Calculated properties

[SevenNet-0 (machine-learned potential)] CaOsO2Se (space group P4/mmm, #123): elastic constant C44 = 1.43 GPa, Poisson's ratio (Hill average) = 0.421
[vdW-DF] η-AuSn4 (space group Ccce, #68): volume = 29 Å³/atom; vs observed: AuSn4 (Aea2): volume = 24.84 Å³/atom (diffraction)
[r2SCANh] InGaPSb (space group P3m1), +2.4% biaxial strain in the (0001) plane: calculated band gap = 0.6 eV
[DFT (PBEsol)] Hf3NiSi4 (space group Pm, #6), ε_biax = +2.25% in the (010) plane: lattice constant a = 5.198 Å, lattice constant b = 3.691 Å, lattice constant c = 6.857 Å, density = 9.080 g/cm³, mean distance to the nearest neighbour = 2.475 Å, shortest distance from Hf to its first shell of neighbours = 2.643 Å
[PBE+D3(BJ)] HAlO2 (space group Cmc21), +1.6% biaxial strain in the (010) plane: volume = 8 Å³/atom; vs observed: unstrained HAlO2 (Cmc21): volume = 8.16 Å³/atom (diffraction)
[DFT (PBEsol)] Fe2PtPd (space group P4/mmm, #123), collinear AFM, moments changing sign from one (100) plane to the next: volume = 13 Å³/atom
[PBEsol+D3] LaAlO3 (space group Imma) (remark: doubtful: it includes the strain energy of another functional's geometry): energy relative to the R-3c structure = -0.05 meV/atom
[DFT (PBEsol)] ZrNbCN (space group P4/mmm, #123): elastic Debye temperature = 728.4 K